DFT results

## K2WO3S (space group P-1), P_S defect, 1 in 4
WC results
total magnetic moment per cell: 1 μ_B
max. atomic spin moment m_s: 0.652 μ_B

## (001) GeO2 surface (space group C2/m), 6.0 Å film
HSE06 results
electron affinity χ: 4.88 eV

## Sr2SnS3Se (space group Ama2), neutral S vacancy (3-fold site), 28-atom cell
HSE06 results
calculated largest gap near E_F: 2.727 eV
calculated E_LUMO − E_HOMO: 2.727 eV

## Au2Ag7InSn2 (space group Amm2), Ag_Au^{0} defect, 36-atom cell, from the pure elements
HSE06 results
remark: doubtful: it includes the strain energy of another functional's geometry
formation energy: 0.11 eV

## Mg2CuPt11Ga2 (space group Cm), far pair
PBEsol results
DOS within ~0.4 eV of E_F: 0.641 states/eV per atom
pair interaction energy E_int (negative values indicate attraction): -0.241 eV

## Mo2N3 (space group Cm)
r²SCAN results
remark: doubtful
heat of formation: -0.50 eV per atom

## Ti2Pt2GaSb (space group I-42d), (110) surface, 6.4 Å film
r²SCAN results
WF: 4.26 eV

## SrScSn (space group P4/nmm)
MS1 results
remark: doubtful: it includes the strain energy of another functional's geometry
heat of formation: -0.60 eV per atom

## Nb8Ni3Pt (space group C2/m)
optPBE-vdW results
volume: 16.1 Å³ per atom

## Rb2AgNbS4 (space group Fddd)
r²SCAN+D3(BJ)-ATM results
volume: 29.2 Å³ per atom
measured: volume = 29.60 Å³/atom (diffraction)

## PdFe6 (space group C2/m)
SevenNet-0 (machine-learned potential) results
volume: 12.3 Å³ per atom

## Si2Te3, Al_Si defect (4-fold site) in a sheet, 1 in 16
PBEsol results
WF: 4.59 eV

## V3S4 (space group P63/m), O_S defect (6-fold site), 1 in 16
PBEsol+DMFT results
largest local d moment surviving at long times in the paramagnet: 0.635 μ_B
largest equal-time local magnetic moment of any d shell: 1.946 μ_B

## NbCo2Cu (space group Fm-3m), Ag substituting for Cu, 1 in 8
r²SCAN results
DOS within ~0.4 eV of E_F: 0.513 states/eV per atom

## RbHgF2Br (space group P21/m), (110) surface, 15.6 Å film
r²SCAN results
avg. NN distance r_NN: 2.342 angstrom
slab thickness between the outermost nuclei: 13.55 angstrom
minimum nearest-neighbour distance: 2.099 angstrom

## Ta2WVS8 (space group P-6m2), P_S defect (site 4 of 4), 1 in 24
rVV10 results
DOS within ~0.4 eV of E_F: 0.517 states/eV per atom
max. atomic spin moment m_s: 0.885 μ_B

## PbBiAsO5 (space group P-1)
MACE-MPA-0 (machine-learned potential) results
Hill-averaged shear modulus G_H: 19.47 GPa
E_VRH: 47.84 GPa
max. Γ phonon freq. (computed cell): 780.0 cm⁻¹
polycrystalline Poisson's ratio ν (Hill average): 0.228
polycrystalline longitudinal elastic wave velocity v_l: 2.841 km/s
transverse sound velocity v_t of the polycrystalline aggregate: 1.686 km/s

## Al2AsSb (space group Pm), Cd substituting for Al (site 5 of 6), 8.33% Cd
HSE06 results
remark: doubtful
calculated largest gap near E_F: 0.657 eV
total magnetic moment per cell: 0.000 μ_B
max. atomic spin moment m_s: 0.000 μ_B

## SrMgZnCuSi2 (space group C2/m)
GAM results
DOS within ~0.4 eV of E_F: 0.358 states/eV per atom

## Ni2Ge (space group P-62m), As_Ge defect (site 1 of 2), 1 in 9
LDA results
DOS within ~0.4 eV of E_F: 0.391 states/eV per atom

## Y8RuCu2 (space group C2/m)
MACE-MPA-0 (machine-learned potential) results
remark: without LO-TO splitting
top zone-centre optical mode: 170 cm⁻¹

## (100) Sc2NiIn2Sn4 surface (space group Cmmm), 4.2 Å film
PBEsol results
surface formation energy: 0.98 J/m²

## Tl2PdCl3Br (space group Amm2), Se substituting for Br, 1 in 4
PBEsol results
remark: doubtful
total magnetic moment per cell: 0.259 μ_B
max. atomic spin moment m_s: 0.082 μ_B

## CdHfF6, (001) film, about 8 Å thick, with H for the outermost F
HSE12s results
electron affinity χ: 3.68 eV